DFT results

MgO [Fm-3m], -1.2% biaxial strain in the (001) plane / GW (G0W0 from PBEsol) / computed energy gap: 7.07 eV; vs experimental value: unstrained MgO (Fm-3m): band gap = 7.8 eV
Nb₂LiKO₆ [R32] / HSE06@PBE / computed energy gap: 3.82 eV
gamma-P3N5 [Imm2], +1.2% biaxial strain in the (001) plane / PBE0@PBE / computed energy gap: 4.84 eV; vs experimental value: P3N5 (amorphous): optical gap = 5.1 eV (film, approximate value)
Zr2CAl MAX phase [P63/mmc] / DFT-PBEsol / computed energy gap: 0.00 eV
tetragonal perovskite PTO / r2SCANh / computed energy gap: 3.05 eV
Bi2FeAlO6 [R-3], +2% biaxial strain in the (0001) plane, other dimensions held / DFT-r2SCAN / computed energy gap: 1.39 eV
AlTlAs₂ [P4/mmm], at 4.5 GPa / DFT-r2SCAN / computed energy gap: 0.00 eV
Sn₂GeGa₅ [P3m1], at the lattice parameters of Sn₂GeSi₅ / DFT-r2SCAN / computed energy gap: 0.00 eV